compound  system  method  mean atomic volume [Å^3/atom]  experiment
ω-titanium  [0001] axis strained uniaxially by +0.5%  r2SCAN meta-GGA  17.1  unstrained Ti (P63/mmc): volume 17.66 Å³/atom (diffraction)